First-principles data

monoclinic RuNiGeSi in P2₁ by r²SCAN → unit cell dimension a 4.635 angstrom, b-axis lattice constant 4.747 angstrom, c-axis length 4.635 angstrom, density 8.483 g/cm3, mean nearest-neighbour (NN) spacing 2.375 angstrom, ∠(a, c) of the conventional cell 90.50 degrees
orthorhombic TiAl₂ in Cmmm, +1.5% biaxial strain in the (100) plane by r²SCAN → unit cell dimension a 3.876 angstrom, b-axis lattice constant 12.26 angstrom, c-axis length 4.050 angstrom, density 3.515 g/cm3, mean nearest-neighbour (NN) spacing 2.732 angstrom, d_min(Al–first shell) 2.712 angstrom [experiment: TiAl2 (Cmmm): a = 3.959, b = 12.094 Å (diffraction, on the paper's own axes); unstrained TiAl2 (I41/amd): density = 3.512 g/cm³ (X-ray density)]
AlB2-type ZrB₂, -3% uniaxial strain along [1-100] by r²SCAN → unit cell dimension a 3.097 angstrom, c-axis length 3.581 angstrom, density 6.203 g/cm3, mean nearest-neighbour (NN) spacing 2.021 angstrom, d_min(B–first shell) 1.771 angstrom, largest B–ligand distance in the first coordination shell 1.818 angstrom [experiment: unstrained ZrB2 (P6/mmm): a = 3.165, c = 3.52 Å (diffraction), density = 6.08 g/cm³]
orthorhombic SnO in Pmn2₁ by r2SCAN+D3(BJ) → unit cell dimension a 3.307 angstrom, b-axis lattice constant 5.743 angstrom, c-axis length 4.038 angstrom, density 5.834 g/cm3, mean nearest-neighbour (NN) spacing 2.122 angstrom, d_min(Sn–first shell) 2.122 angstrom [experiment: SnO (P4/nmm): density = 6.45 g/cm³ (given as specific gravity)]
monoclinic CoPtNi₂Si₄ in Pm, +2% uniaxial strain along [100] by r²SCAN → unit cell dimension a 5.312 angstrom, b-axis lattice constant 3.307 angstrom, c-axis length 5.763 angstrom, density 7.934 g/cm3, mean nearest-neighbour (NN) spacing 2.294 angstrom, d_min(Co–first shell) 2.297 angstrom
monoclinic Pd₄Ag₅ in C2/m, -0.75% biaxial strain in the (001) plane by r²SCAN → unit cell dimension a 8.852 angstrom, b-axis lattice constant 4.008 angstrom, c-axis length 8.535 angstrom, density 11.07 g/cm3, mean nearest-neighbour (NN) spacing 2.805 angstrom, d_min(Ag–first shell) 2.800 angstrom
monoclinic C₂₂H₁₈N₄O₆S₂ in P2₁/c by HSE06+D3 → unit cell dimension a 14.03 angstrom, b-axis lattice constant 5.102 angstrom, c-axis length 17.05 angstrom, density 1.609 g/cm3, mean nearest-neighbour (NN) spacing 1.198 angstrom, ∠(a, c) of the conventional cell 122.6 degrees [experiment: a = 14.149 Å (single crystal, 123 K, single-crystal X-ray diffraction, on the paper's own axes)]
cubic KRbU₂O₆ in Fm-3m, +2% uniaxial strain along [111] by GGA-PBEsol → unit cell dimension a 8.613 angstrom, density 7.245 g/cm3, mean nearest-neighbour (NN) spacing 2.326 angstrom, d_min(Rb–first shell) 3.018 angstrom, largest Rb–ligand distance in the first coordination shell 3.072 angstrom, mean transverse strain ε_trans -0.672 %
monoclinic TiSn₃S₄Se₄ in Pm, -1.5% uniaxial strain along [010] by r2SCAN+rVV10 → unit cell dimension a 6.478 angstrom, b-axis lattice constant 3.627 angstrom, c-axis length 12.24 angstrom, density 4.899 g/cm3, mean nearest-neighbour (NN) spacing 2.563 angstrom, d_min(Ti–first shell) 2.416 angstrom
monoclinic HfTiVTa₂C₅ in Pm, +0.8% biaxial strain in the (001) plane by r²SCAN → unit cell dimension a 5.469 angstrom, b-axis lattice constant 3.156 angstrom, c-axis length 12.77 angstrom, density 10.65 g/cm3, mean nearest-neighbour (NN) spacing 2.174 angstrom, d_min(V–first shell) 2.036 angstrom
cubic KVCl₆ in F-43m, +2% uniaxial strain along [111] by HSE → unit cell dimension a 9.913 angstrom, density 2.065 g/cm3, mean nearest-neighbour (NN) spacing 2.400 angstrom, d_min(K–first shell) 3.484 angstrom, largest K–ligand distance in the first coordination shell 3.543 angstrom, mean transverse strain ε_trans -0.548 %
BaSr2S3 in Immm by HSE → unit cell dimension a 4.348 angstrom, b-axis lattice constant 6.183 angstrom, c-axis length 13.09 angstrom, density 3.858 g/cm3, mean nearest-neighbour (NN) spacing 3.031 angstrom
trigonal Hf₃PtS₈ in P-3m1 by r2SCAN+D3(BJ) → unit cell dimension a 3.597 angstrom, c-axis length 22.80 angstrom, density 6.414 g/cm3, mean nearest-neighbour (NN) spacing 2.496 angstrom
tetragonal Co₂Pt₂Ni₃Al₇ in P4/mmm by GGA-PBEsol → unit cell dimension a 2.851 angstrom, c-axis length 21.22 angstrom, density 8.403 g/cm3, mean nearest-neighbour (NN) spacing 2.493 angstrom, d_min(Co–first shell) 2.452 angstrom, largest Co–ligand distance in the first coordination shell 2.474 angstrom
MgCdZn4Se6 in P3m1, -1.5% uniaxial strain along [1-100] by HSE → unit cell dimension a 4.064 angstrom, c-axis length 20.28 angstrom, density 4.940 g/cm3, mean nearest-neighbour (NN) spacing 2.484 angstrom, d_min(Mg–first shell) 2.530 angstrom, largest Mg–ligand distance in the first coordination shell 2.576 angstrom
hexagonal WTeO₆ in P6/mmm, +2.4% biaxial strain in the (11-20) plane by r²SCAN → unit cell dimension a 7.436 angstrom, c-axis length 7.747 angstrom, density 5.557 g/cm3, mean nearest-neighbour (NN) spacing 1.918 angstrom, d_min(O–first shell) 1.880 angstrom, largest O–ligand distance in the first coordination shell 1.949 angstrom
triclinic C₆H₈N₁₀O₁₀ in P-1, at 1.5 GPa by HSE06+D3 → unit cell dimension a 6.568 angstrom, b-axis lattice constant 6.622 angstrom, c-axis length 7.944 angstrom, density 1.979 g/cm3, mean nearest-neighbour (NN) spacing 1.201 angstrom, d_min(H–first shell) 1.019 angstrom [experiment: C6H8N10O10 (P-1): a = 6.713, b = 6.77, c = 8.138 Å (173 K, X-ray diffraction, on the paper's own axes)]
triclinic C₅H₄N₂O₃S₂ in P-1, -1.2% biaxial strain in the (001) plane by r2SCAN+D3(BJ) → unit cell dimension a 5.705 angstrom, b-axis lattice constant 7.262 angstrom, c-axis length 9.069 angstrom, density 1.981 g/cm3, mean nearest-neighbour (NN) spacing 1.232 angstrom, d_min(S–first shell) 1.734 angstrom [experiment: C5H4N2O3S2 (P-1): a = 5.833, b = 7.459, c = 9.197 Å (293 K, X-ray diffraction, on the paper's own axes)]
A15 W, -2% uniaxial strain along [111] by r²SCAN → unit cell dimension a 5.051 angstrom, density 18.96 g/cm3, mean nearest-neighbour (NN) spacing 2.594 angstrom, d_min(W–first shell) 2.526 angstrom, largest W–ligand distance in the first coordination shell 3.114 angstrom, mean transverse strain ε_trans 0.723 % [experiment: unstrained W (β (A15, Cr3Si type), Pm-3n): density = 19.1 g/cm³ (pycnometric); unstrained W (β-W (A15), Pm-3n): a = 5.048 Å (298 K, average of several determinations, X-ray diffraction)]
trigonal In₃Al₃P₂As₄ in P3m1 by r²SCAN → unit cell dimension a 4.109 angstrom, c-axis length 20.25 angstrom, density 4.413 g/cm3, mean nearest-neighbour (NN) spacing 2.482 angstrom
orthorhombic HfCoNiSi₂ in Cccm, +2.4% biaxial strain in the (001) plane by r²SCAN → unit cell dimension a 5.334 angstrom, b-axis lattice constant 9.877 angstrom, c-axis length 5.162 angstrom, density 8.603 g/cm3, mean nearest-neighbour (NN) spacing 2.372 angstrom, d_min(Ni–first shell) 2.275 angstrom
tetragonal SrAu₅Zn in I-4m2, at 10 GPa by r²SCAN → unit cell dimension a 6.995 angstrom, c-axis length 5.210 angstrom, density 14.82 g/cm3, mean nearest-neighbour (NN) spacing 2.744 angstrom, d_min(Sr–first shell) 3.002 angstrom, largest Sr–ligand distance in the first coordination shell 3.250 angstrom
orthorhombic CrPO₄ in Cmcm, at 15 GPa by r²SCAN → unit cell dimension a 5.121 angstrom, b-axis lattice constant 7.428 angstrom, c-axis length 5.905 angstrom, density 4.345 g/cm3, mean nearest-neighbour (NN) spacing 1.585 angstrom, average Cr-site bond length (6 nearest neighbors) 1.952 angstrom [experiment: CrPO4 (Cmcm): a = 5.165, b = 7.75, c = 6.131 Å (on the paper's own axes)]
monoclinic Ge₆Se₅Te in C2/m, -1% biaxial strain in the (010) plane by r²SCAN → unit cell dimension a 13.16 angstrom, b-axis lattice constant 4.048 angstrom, c-axis length 11.44 angstrom, density 5.748 g/cm3, mean nearest-neighbour (NN) spacing 2.669 angstrom, d_min(Ge–first shell) 2.583 angstrom
rhombohedral Sr₃Bi₂S₄Te₂ in R-3m by r2SCAN+D3(BJ) → unit cell dimension a 4.258 angstrom, c-axis length 61.83 angstrom, density 5.463 g/cm3, mean nearest-neighbour (NN) spacing 3.006 angstrom
monoclinic In₂GaAlSb₂As₂ in Cm by r²SCAN → unit cell dimension a 14.37 angstrom, b-axis lattice constant 4.328 angstrom, c-axis length 7.492 angstrom, density 5.212 g/cm3, mean nearest-neighbour (NN) spacing 2.564 angstrom, ∠(a, c) of the conventional cell 100.2 degrees
orthorhombic InGa₃P₂Sb₂ in Cmm2, +1.5% uniaxial strain along [100] by r²SCAN → unit cell dimension a 8.433 angstrom, b-axis lattice constant 8.358 angstrom, c-axis length 5.882 angstrom, density 5.042 g/cm3, mean nearest-neighbour (NN) spacing 2.501 angstrom, d_min(Sb–first shell) 2.614 angstrom
hexagonal La₂S₂HF in P-6m2 by HSE → unit cell dimension a 4.114 angstrom, c-axis length 7.685 angstrom, density 5.336 g/cm3, mean nearest-neighbour (NN) spacing 2.593 angstrom
Fe3CoNi8 in Cmmm by GGA-PBEsol → unit cell dimension a 4.913 angstrom, b-axis lattice constant 14.73 angstrom, c-axis length 3.512 angstrom, density 9.096 g/cm3, mean nearest-neighbour (NN) spacing 2.451 angstrom, d_min(Fe–first shell) 2.439 angstrom
VMoB3 in C2/m by r²SCAN → unit cell dimension a 18.74 angstrom, b-axis lattice constant 3.100 angstrom, c-axis length 6.063 angstrom, density 6.763 g/cm3, mean nearest-neighbour (NN) spacing 1.960 angstrom, ∠(a, c) of the conventional cell 90.09 degrees
gamma TiAl by r²SCAN → unit cell dimension a 2.814 angstrom, c-axis length 4.053 angstrom, density 3.871 g/cm3, mean nearest-neighbour (NN) spacing 2.814 angstrom, d_min(Ti–first shell) 2.814 angstrom, largest Ti–ligand distance in the first coordination shell 2.840 angstrom [experiment: TiAl (tetragonal P4/mmm): a = 2.826, c = 4.074 Å (phase in multiphase Dy-doped Ti-Al alloy, XRD Rietveld refinement); TiAl (γ, L1_0, P4/mmm): density = 3.837 g/cm³]
monoclinic C₇H₃F₂N in P2₁/m by r2SCAN+D3(BJ) (remark: doubtful) → unit cell dimension a 3.680 angstrom